Computed values

At the DFT-PBEsol level, rhombohedral As1 Cl1 In1 Li1 (R3m, no. 160) shows a calculated bandgap energy of 0.89 eV.
At the HSE03 level, rhombohedral Hg1 Pb1 Se1 Te1 (R3m, no. 160) shows a calculated bandgap energy of 0.00 eV.
According to PBE+D3(BJ), monoclinic ordered Mg<sub>0.5</sub>Zn<sub>0.5</sub>O (Cm, no. 8) has a calculated bandgap energy of 1.88 eV. Measurements on Mg0.5Zn0.5O (alloy, P63mc) find a band gap of 4.5 eV (film).
According to GLLB-SC, In2GaAlN4 (I-4) (+1.5% biaxial strain in the (001) plane) has a calculated bandgap energy of 1.85 eV.
According to DFT (LDA), cubic Fe3 Ni1 (Fm-3m, no. 225) (at 12 gigapascals) has a calculated bandgap energy of 0.00 eV.
According to DFT-PBEsol, σ-Ni<sub>2</sub>P<sub>2</sub>O<sub>7</sub> (biaxial ε<sub>∥</sub> = +1%, (001) plane) (remark: not the ground state; doubtful) has a calculated bandgap energy of 0.92 eV.
According to rSCAN, rhombohedral O6 Pb1 Ru2 Sn1 (R3, no. 146) has a calculated bandgap energy of 0.00 eV.
According to DFT-PBEsol, trigonal Cd2 Hg1 S2 Se1 (P3m1, no. 156) (+3% [0001]/[11-20] shear strain) has a calculated bandgap energy of 0.00 eV.